First-principles data

With DFT-r2SCAN, we obtain for Zr2Ge (P4/nmm) a cell parameter a of 3.954 Å, a c lattice constant of 7.736 Å, a ρ$_{calc}$ of 7.003 g/cm^3 and a mean nearest-neighbor separation of 2.804 Å.
Calculations on tetragonal Al4 Lu1 Nb2 (I4/mmm) with DFT-PBEsol yield a cell parameter a of 6.794 Å, a c lattice constant of 5.416 Å, a ρ$_{calc}$ of 6.225 g/cm^3 and a mean nearest-neighbor separation of 2.707 Å.
Calculations on tetragonal Ba2 Cu1 Pt3 Sn4 (P$\bar{4}$m2) (uniaxially strained by +4.5% along [001]) with DFT-r2SCAN yield a cell parameter a of 4.678 Å, a c lattice constant of 11.16 Å, a ρ$_{calc}$ of 9.511 g/cm^3, a mean nearest-neighbor separation of 2.892 Å, a minimum first-shell coordination distance d$_{min}$ of Sn of 2.699 Å and a longest Sn–neighbour distance in the first coordination sphere of 2.815 Å.
Calculations on triclinic C$_5$H$_6$N$_2$O$_4$ (P$\bar{1}$) (at 6 GPa) with r²SCAN+D3(BJ) yield a cell parameter a of 3.210 Å, a cell length b of 9.424 Å, a c lattice constant of 9.635 Å, a ρ$_{calc}$ of 2.050 g/cm^3 and a mean nearest-neighbor separation of 1.102 Å.
With DFT-r2SCAN, we obtain for Mg2In3MnS8 (R-3m) a cell parameter a of 7.582 Å, a c lattice constant of 18.33 Å, a ρ$_{calc}$ of 3.846 g/cm^3 and a mean nearest-neighbor separation of 2.489 Å.
Calculations on hexagonal Ca2 Cu1 P2 Pd1 (P$\bar{6}$m2) (+2% (0001) biaxial strain) with DFT-r2SCAN yield a cell parameter a of 4.115 Å, a c lattice constant of 8.080 Å, a ρ$_{calc}$ of 4.373 g/cm^3, a mean nearest-neighbor separation of 2.621 Å, a minimum first-shell coordination distance d$_{min}$ of P of 2.376 Å and a longest P–neighbour distance in the first coordination sphere of 2.376 Å.
With DFT-r2SCAN, we obtain for NbWCN (Pm) a cell parameter a of 5.434 Å, a cell length b of 3.170 Å, a c lattice constant of 5.978 Å, a ρ$_{calc}$ of 9.764 g/cm^3, a mean nearest-neighbor separation of 1.984 Å and a conventional unit-cell parameter β of 90.35 deg.
With DFT-r2SCAN, we obtain for rhombohedral As2 Ga5 N2 P1 (R3m) a cell parameter a of 3.663 Å, a c lattice constant of 45.13 Å, a ρ$_{calc}$ of 5.295 g/cm^3 and a mean nearest-neighbor separation of 2.155 Å.
With DFT-HSE06, we obtain for trirutile-type MgTa$_2$O$_6$ (-1.5% (001) biaxial strain) a cell parameter a of 4.652 Å, a c lattice constant of 9.273 Å, a ρ$_{calc}$ of 7.980 g/cm^3, a mean nearest-neighbor separation of 1.979 Å, a minimum first-shell coordination distance d$_{min}$ of O of 1.967 Å and a longest O–neighbour distance in the first coordination sphere of 2.100 Å. Measurements on unstrained MgTa2O6 (P42/mnm) find a = 4.719, c = 9.213 Å (polycrystal, X-ray diffraction).
Calculations on triclinic C$_{28}$H$_{12}$F$_4$N$_4$O$_2$S$_2$ (P$\bar{1}$) with r²SCAN+D3(BJ) (remark: doubtful: two programs disagree under rVV10) yield a cell parameter a of 6.899 Å. Measurements on it find a = 7.971, b = 11.72, c = 7.066 Å (single crystal, 298 K, single-crystal X-ray diffraction, on the paper's own axes).
With DFT-r2SCAN, we obtain for NbWMn4 (P-3m1) (+1% biaxial strain in the (0001) plane) a cell parameter a of 4.775 Å, a c lattice constant of 7.689 Å, a ρ$_{calc}$ of 10.86 g/cm^3, a mean nearest-neighbor separation of 2.466 Å, a minimum first-shell coordination distance d$_{min}$ of W of 2.702 Å and a longest W–neighbour distance in the first coordination sphere of 2.906 Å.
Calculations on monoclinic C$_6$H$_5$ClN$_2$O$_2$ (Pc) (at 2 GPa) with rVV10 yield a cell parameter a of 10.59 Å, a cell length b of 3.473 Å, a c lattice constant of 16.66 Å, a ρ$_{calc}$ of 1.879 g/cm^3, a mean nearest-neighbor separation of 1.202 Å and a minimum first-shell coordination distance d$_{min}$ of O of 1.257 Å. When C6H5ClN2O2 (Pc) is measured, a = 11.272, b = 3.802, c = 17.016 Å (single crystal, 293 K, single-crystal diffraction, on the paper's own axes).
With DFT-r2SCAN, we obtain for rhombohedral Al5 As2 N1 P2 (R3m) a cell parameter a of 3.785 Å, a c lattice constant of 46.50 Å, a ρ$_{calc}$ of 3.114 g/cm^3 and a mean nearest-neighbor separation of 2.247 Å.
With DFT-PBEsol, we obtain for monoclinic As2 Ga3 P1 (C2/m) (ordered, space group C2/m, 56% unlike pairs) a cell parameter a of 6.343 Å, a cell length b of 11.22 Å, a c lattice constant of 3.654 Å, a ρ$_{calc}$ of 6.029 g/cm^3 and a mean nearest-neighbor separation of 2.575 Å.
Calculations on orthorhombic ordered In$_{0.5}$Al$_{3.5}$NP$_3$ (Pmm2) (uniaxially strained by -2.4% along [010]) with DFT-r2SCAN yield a cell parameter a of 3.707 Å, a cell length b of 7.277 Å, a c lattice constant of 10.60 Å, a ρ$_{calc}$ of 3.006 g/cm^3, a mean nearest-neighbor separation of 2.162 Å and a minimum first-shell coordination distance d$_{min}$ of Al of 1.967 Å.
Calculations on monoclinic In2 K1 O2 Tl1 (Cm) (at 2 GPa) with DFT-r2SCAN yield a cell parameter a of 12.02 Å, a cell length b of 3.389 Å, a c lattice constant of 6.377 Å, a ρ$_{calc}$ of 6.615 g/cm^3, a mean nearest-neighbor separation of 2.377 Å and a minimum first-shell coordination distance d$_{min}$ of Tl of 2.833 Å.
With DFT-r2SCAN, we obtain for orthorhombic In1 Sb3 Se2 Te4 (Imm2) a cell parameter a of 4.282 Å, a cell length b of 6.184 Å, a c lattice constant of 22.45 Å, a ρ$_{calc}$ of 6.417 g/cm^3 and a mean nearest-neighbor separation of 2.969 Å.
With DFT-PBEsol, we obtain for Cd3MnS3Se (Amm2) (+2% biaxial strain in the (001) plane) a cell parameter a of 4.202 Å, a cell length b of 8.387 Å, a c lattice constant of 11.25 Å, a ρ$_{calc}$ of 4.751 g/cm^3, a mean nearest-neighbor separation of 2.489 Å and a minimum first-shell coordination distance d$_{min}$ of S of 2.414 Å.
Calculations on rhombohedral ordered In$_{0.5}$Ga$_{1.5}$NAs (R3m) with DFT-r2SCAN yield a cell parameter a of 3.653 Å, a c lattice constant of 37.16 Å, a ρ$_{calc}$ of 5.822 g/cm^3, a mean nearest-neighbor separation of 2.177 Å, a minimum first-shell coordination distance d$_{min}$ of In of 2.142 Å and a longest In–neighbour distance in the first coordination sphere of 2.142 Å.
With DFT-r2SCAN, we obtain for rhombohedral In1 Mg2 Mo1 O6 (R3) (-1% (0001) biaxial strain) a cell parameter a of 5.168 Å, a c lattice constant of 14.20 Å, a ρ$_{calc}$ of 5.390 g/cm^3, a mean nearest-neighbor separation of 1.981 Å, a minimum first-shell coordination distance d$_{min}$ of Mg of 1.992 Å and a longest Mg–neighbour distance in the first coordination sphere of 2.174 Å.
Calculations on monoclinic S2 Se2 Sn1 Ti1 (Cm) (uniaxially strained by -2.4% along [010]) with r²SCAN+D3(BJ) yield a cell parameter a of 13.74 Å, a cell length b of 3.499 Å, a c lattice constant of 6.458 Å, a ρ$_{calc}$ of 4.724 g/cm^3, a mean nearest-neighbor separation of 2.502 Å and a minimum first-shell coordination distance d$_{min}$ of Sn of 2.551 Å.
Calculations on triclinic Cl7 In1 Se1 (P1) (at 3 GPa) with HSE06+D3 yield a cell parameter a of 6.166 Å, a cell length b of 7.982 Å, a c lattice constant of 9.493 Å, a ρ$_{calc}$ of 3.250 g/cm^3, a mean nearest-neighbor separation of 2.253 Å and a minimum first-shell coordination distance d$_{min}$ of In of 2.299 Å.
With DFT-r2SCAN, we obtain for orthorhombic Bi1 In1 Zr4 (Cmmm) a cell parameter a of 5.306 Å, a cell length b of 9.852 Å, a c lattice constant of 5.292 Å, a ρ$_{calc}$ of 8.267 g/cm^3, a mean nearest-neighbor separation of 3.098 Å and a minimum first-shell coordination distance d$_{min}$ of Zr of 3.093 Å.
Calculations on triclinic Br6 Pd1 S2 (P$\bar{1}$) (at 4 GPa) with r²SCAN+rVV10 yield a cell parameter a of 3.819 Å, a cell length b of 7.271 Å, a c lattice constant of 8.356 Å, a ρ$_{calc}$ of 4.951 g/cm^3, a mean nearest-neighbor separation of 2.266 Å and a minimum first-shell coordination distance d$_{min}$ of S of 2.184 Å.